Simulation summary

| Formula | Space group | Case | Theory | Computed bandgap energy [eV] | measured |
|---|---|---|---|---|---|
| O2 Si1 | No. 155 | 20 GPa | HSE06 | 6.94 | O2 Si1 (quartz, P3121) at ambient pressure: band gap 9.0 eV (approximate) |
| As1 La1 Pd2 Sb1 | No. 63 | constrained to the LaMn₂SbAs lattice | HSE06 | 0.00 | - |
| Al1 B2 N3 | No. 44 | 8 GPa | PBEsol | 2.85 | - |
| MgZn2O3 | P3m1 | +1% biaxial strain in the (0001) plane | HSE06 | 2.82 | MgZn2O3 (alloy, P63mc): band gap 3.99 eV (film, optical transmission) |
| ordered MgSn₀.₅Si₀.₅As₂ | No. 82 | - | r2SCAN | 1.56 | - |
| ordered Hg₀.₅Zn₀.₅S₀.₅Se₀.₅ | No. 160 | biaxially strained by -1% in the (0001) plane | r²SCANh | 0.63 | - |
| TiZrS4 | Cm | - | HSE06+D3(BJ) | 1.00 | - |
| C2 Hf3 N2 Nb1 | No. 65 | - | HSE06 | 0.00 | - |
| Ag1 Cu1 In2 Se4 | No. 82 | strained +3% in shear between [001] and [100] | HSE06 | 0.82 | Ag1 Cu1 In2 Se4 (alloy, I-42d): band gap 1.14 eV (film, optical absorption) |
| C3 Hf1 Zr2 | No. 71 | - | HISS | 0.00 | - |
| Cd1 Hg2 Te3 | No. 36 | - | HSE06 | 0.48 | - |
| Ta2Mo | C2/m | - | HSE06 | 0.00 | - |
| Al2 Ga3 In1 Sb6 | No. 21 | - | Hartree-Fock | 5.95 | - |
| B6 Nb1 W2 | No. 166 | - | HSE06 | 0.00 | - |
| LaNiBi | P63/mmc | - | LDA | 0.00 | - |
| ZrZnSn2 | P4/mmm | at 1.5 GPa | MS-PBEl | 0.00 | - |
| C5 Hf3 N1 V3 | No. 123 | - | HSE06 | 0.00 | - |
| AgZnIn | F-43m | - | r2SCAN | 0.00 | - |
| NaYRuH6 | F-43m | - | B3LYP | 4.36 | - |
| Ge2 Pb1 Si8 Sn1 | No. 1 | - | MN15 | 1.80 | - |
| ordered Cd₀.₅Mg₀.₅S₀.₇₅Te₀.₂₅ | No. 160 | - | GW (G0W0 from r²SCAN) | 1.45 | - |
| KRbMg3GeP4 | P2 | +2.4% uniaxial strain along [001], other dimensions held | LDA | 0.81 | - |
| Ta3In | P4/mmm | +2.4% uniaxial strain along [001] | HSE12s | 0.00 | - |
| La2AlSi2 | Immm | on the lattice of La2InSi2 | r²SCAN+rVV10 | 0.00 | - |
| Nb2 Ta1 W3 | No. 35 | constrained to the TaW₃Mo₂ lattice | HSE06 | 0.00 | - |
| Mg1 O2 Sr1 | No. 152 | constrained to the BaMgO₂ lattice | DSH | 6.08 | - |
| ordered Rb₀.₅K₁.₅ZnAsH | No. 6 | -1.2% uniaxial strain parallel to [001] | HSE06 | 2.36 | - |
| zinc-blende BeS | No. 216 | +2% biaxial strain in (110), no Poisson relaxation | HSE06 | 4.04 | unstrained BeS (F-43m): band gap 5.5 eV |
| Ni3 Si3 Ti2 Zr1 | No. 156 | +3% biaxial strain in (0001), no Poisson relaxation | MS2 | 0.62 | - |
| Ca1 K1 O4 Rb1 Sn1 | No. 10 | biaxially strained by -1.5% in the (001) plane | r2SCAN | 2.91 | - |
| Cu1 La2 O6 Y1 | No. 10 | - | AM05 | 0.57 | - |
| Al3 As1 P2 | No. 115 | - | HSE12 | 2.27 | - |